Computed values

vdW-DF-C09 run on NbO₆PbSr₂ (P4/mmm, No. 123) finished: density of states within about 0.2 eV of the Fermi level = 0.085 states/eV per atom
GGA-PBEsol run on CHf₂Si (Pmmn, No. 59), at 3 GPa finished: density of states within about 0.2 eV of the Fermi level = 0.248 states/eV per atom
MACE-MPA-0 (machine-learned potential) run on otavite (CdCO3) (R-3c) finished: volume = 12.0 Å³ per atom [lab value: volume = 11.39 Å³/atom (diffraction)]
GGA-PBE run on AgAl₅Se₈ (F-43m, No. 216), -4.5% biaxial strain in the (001) plane finished: volume = 24.1 Å³ per atom
r²SCAN+rVV10 run on ordered W₀.₂₅Mo₀.₇₅Te₂ (P-6m2, No. 187), +1% uniaxial strain along [1-100] (remark: doubtful) finished: mean electron effective mass = 0.56 electron masses
GGA-PBEsol run on CdS, atomically thin sheet finished: mean distance to the nearest neighbour = 2.655 Å, height between the outermost atoms = 3.006 Å, lattice constant a = 3.725 Å, mean distance from the Cd site to its 3 nearest neighbours = 2.656 Å
PET-MAD-S 1.6+D3(BJ) (machine-learned potential) run on ordered SnS₀.₅Se₁.₅ (P-3m1, No. 164), P-3m1 order with 12% unlike pairs finished: energy relative to the P3m1 order = 0.740 meV/atom
GGA-PBEsol run on B₆Ba (Pm-3m, No. 221), -1.5% biaxial strain in the (111) plane finished: lowest optical phonon at the zone centre (negative if imaginary) = 179.9 cm⁻¹
GGA-PBE run on CGd₃Ti (Pm-3m, No. 221) finished: net magnetic moment = 5.08 μB per atom
PET-OMat-S+D3(BJ) (machine-learned potential) run on B₅InN₆ (P-62m, No. 189) finished: formation energy = -0.77 eV per atom
Buckingham (force field) run on anatase (O₂Ti), -3% biaxial strain in the (100) plane finished: lowest optical phonon at the zone centre (negative if imaginary) = 218.3 cm⁻¹
DFT-LDA run on defect chalcopyrite Ga₂Se₄Zn, +3% biaxial strain in the (001) plane finished: hole mass (harmonic mean over directions) = 0.510 m_e, energy relative to the unstrained cell = 7.745 meV/atom, mean in-plane stress, positive in tension = 1.736 GPa
Stillinger-Weber (force field) run on Zn3SeTe2 (Imm2) finished: bulk modulus = 69 GPa
r2SCAN meta-GGA run on BaMn₅O₇ (P6₃mc, No. 186) finished: largest spin moment on one atom = 4.350 μB
r²SCAN+D3(BJ) run on MoNbSe₄ (Cm, No. 8), +1.5% uniaxial strain along [100] finished: longest distance from Nb to its first shell of neighbours = 2.594 Å, mean transverse strain = -0.121 %
GFN1-xTB (tight binding) run on C₃GeSi₃Sn (Pmm2, No. 25) finished: volume = 13.8 Å³ per atom
PBE+D4+U run on Cu4Ga2O7 (P63/mmc) finished: net magnetic moment = 0.31 μB per atom
rigid-ion Morse (force field) run on Li₂MnO₂ (P-3m1, No. 164) finished: volume = 9.3 Å³ per atom [lab value: volume = 9.38 Å³/atom (diffraction)]
GFN1-xTB (tight binding) run on ordered WS₀.₂₅Se₁.₇₅ (P3m1, No. 156), +2.4% biaxial strain in the (0001) plane finished: volume = 19.4 Å³ per atom
GGA-PBE run on Ag₃Au₂PdSn₂ (Pm, No. 6) finished: density of states within about 0.2 eV of the Fermi level = 0.311 states/eV per atom
PET-MAD-S 1.6 (machine-learned potential) run on ordered Sc₀.₅In₀.₂₅Al₀.₂₅N (Pmmm, No. 47), at 5 GPa finished: volume = 10.7 Å³ per atom
vdW-DF2 run on TaCu (R-3m) finished: formation energy = 0.23 eV per atom
GGA-PBE run on CuInO2 (R-3m), at 20 GPa finished: volume = 10.7 Å³ per atom
HSE06@PBE run on N₂SiZn (R3m, No. 160), +1.6% biaxial strain in the (0001) plane, other dimensions held finished: computed band gap = 2.00 eV
rigid-ion Morse (force field) run on MgTiO3 (C2/m) (remark: doubtful: it relaxed to a cell whose proportions differ from the given one's by over 8%) finished: volume = 11.6 Å³ per atom [lab value: MgTiO3 (R-3): volume = 10.26 Å³/atom (diffraction)]
GGA-PBEsol run on ordered GaP₀.₈As₀.₂ (R3m, No. 160), at 0.5 GPa finished: volume = 20.5 Å³ per atom
r2SCAN meta-GGA run on BGaP₂ (P3m1, No. 156) finished: volume = 15.8 Å³ per atom
GGA-PBE run on InN₂Y (P3m1, No. 156), on the lattice of ScInN2 (remark: doubtful) finished: static dielectric constant = 11.8
GGA-PBEsol run on BiLaO₆Ti₂ (R32, No. 155), -0.8% biaxial strain in the (0001) plane finished: density of states within about 0.2 eV of the Fermi level = 0.440 states/eV per atom, energy relative to the unstrained cell = 1.228 meV/atom, mean in-plane stress, positive in tension = -1.701 GPa
SCAN run on CoCuIn2 (P-6m2), at 12 GPa finished: density of states within about 0.2 eV of the Fermi level = 0.400 states/eV per atom, mean Fermi velocity = 4.715 10⁵ m/s, spin polarisation near the Fermi level = -16.49 %, largest spin moment on one atom = 1.278 μB
GGA-PBEsol run on NNb (I4₁md, No. 109) finished: computed smallest direct gap = 0.661 eV
GLLB-SC run on ordered CdS₀.₇₅Se₀.₂₅ (Cm, No. 8), at 2 GPa finished: computed smallest direct gap = 2.041 eV